{"compound": "ZnBe3Se4", "space_group": "P-43m, #215", "method": "HSE", "calculated band gap [eV]": 3.56}
{"compound": "Fe3Zn2", "space_group": "R-3m", "method": "r²SCAN", "calculated band gap [eV]": 0.00}
{"compound": "BiSb", "space_group": "R3m, #160", "method": "HSE06 with spin-orbit coupling", "calculated band gap [eV]": 0.00}
{"compound": "Sm4O4Se3", "space_group": "Amm2, #38", "method": "HSE", "remark": "4f levels left out", "calculated band gap [eV]": 2.14, "experiment": "optical gap 1.9 eV (roughly, at an unstated temperature, by diffuse reflectance)"}
{"compound": "CsTaB2O6", "space_group": "Pmn2_1, #31", "method": "HSE", "calculated band gap [eV]": 5.06}
{"compound": "FeGaAl", "space_group": "P4/nmm, #129", "method": "r²SCAN", "calculated band gap [eV]": 0.00}
{"compound": "Cu2GaAlTe4", "space_group": "I-4, #82", "method": "r²SCAN", "calculated band gap [eV]": 0.96, "experiment": "Cu2GaAlTe4 (alloy, I-42d): band gap 1.65 eV (film, optical absorption)"}
{"compound": "ZnMoN2", "space_group": "P6_3mc, #186", "method": "r²SCAN", "calculated band gap [eV]": 0.26}
{"compound": "Cu3Ru4O12", "space_group": "Im-3, #204", "method": "r²SCAN", "calculated band gap [eV]": 0.00}
{"compound": "cotunnite-type BaBrCl", "method": "HSE", "calculated band gap [eV]": 5.97}
{"compound": "InPS4", "space_group": "I-4, #82", "method": "an optimally tuned hybrid with spin-orbit coupling", "calculated band gap [eV]": 4.21, "experiment": "band gap 3.44 eV"}
{"compound": "BaSrMgTeO6", "space_group": "F-43m, #216", "method": "r2SCANh", "calculated band gap [eV]": 4.20}
{"compound": "Mn2Sn3O8", "space_group": "C2/m, #12", "method": "r2SCAN+U", "calculated band gap [eV]": 1.19}
{"compound": "PbI2Cl2", "space_group": "C2/c, #15", "method": "HSE", "calculated band gap [eV]": 2.00}
{"compound": "Co4Ga3Ge", "space_group": "R3", "method": "r²SCAN", "calculated band gap [eV]": 0.00}
{"compound": "ZrPtSn", "space_group": "P-62m, #189", "method": "HSE", "calculated band gap [eV]": 0.00}
{"compound": "PtSi3P2", "space_group": "P1, #1", "method": "HSE", "calculated band gap [eV]": 1.02}
{"compound": "1212-type TlSr2YCu2O7", "method": "r²SCAN", "calculated band gap [eV]": 0.46}
{"compound": "LaPdSn2", "space_group": "Cmcm, #63", "method": "r²SCAN", "calculated band gap [eV]": 0.00}
{"compound": "AgCuGa2Te2Se2", "space_group": "C2, #5", "method": "HSE", "calculated band gap [eV]": 1.19}
{"compound": "AgPdO2", "space_group": "P2/m", "method": "HSE06 with spin-orbit coupling", "calculated band gap [eV]": 1.36}
{"compound": "Ba2SeO5", "space_group": "Fmm2, #42", "method": "HSE", "calculated band gap [eV]": 4.37}
{"compound": "Sr2NdSmMn4O12", "space_group": "Cm, #8", "method": "r²SCAN", "remark": "4f levels left out", "calculated band gap [eV]": 0.00}
{"compound": "ScPtGa", "space_group": "Pnma, #62", "method": "r²SCAN", "calculated band gap [eV]": 0.00}
{"compound": "Fe(C4H8O2)Cl2·2H2O", "space_group": "P2_1/c, #14", "method": "r2SCAN+rVV10", "calculated band gap [eV]": 1.24}
{"compound": "Hf2GaSb3", "space_group": "P-4m2, #115", "method": "rev-vdW-DF2", "calculated band gap [eV]": 0.00}
{"compound": "MgZn2P2", "space_group": "P-4m2, #115", "method": "HSE", "calculated band gap [eV]": 1.52}
{"compound": "Mn2FeTi3(PO4)6", "space_group": "R3, #146", "method": "HSE", "calculated band gap [eV]": 1.21}
{"compound": "BaSiF6", "space_group": "R-3m", "method": "HSE", "calculated band gap [eV]": 10.16}
{"compound": "beta-Mn2V2O7", "space_group": "C2/m, #12", "method": "HSE", "calculated band gap [eV]": 2.87, "experiment": "band gap 1.75 eV (beta, monoclinic thortveitite-like, powder, UV-vis diffuse reflectance)"}
{"compound": "ZnAl4As4Se", "space_group": "R3m, #160", "method": "HSE", "calculated band gap [eV]": 2.14}
{"compound": "Rb6Au2Se", "space_group": "R-3m, #166", "method": "HSE", "calculated band gap [eV]": 0.00}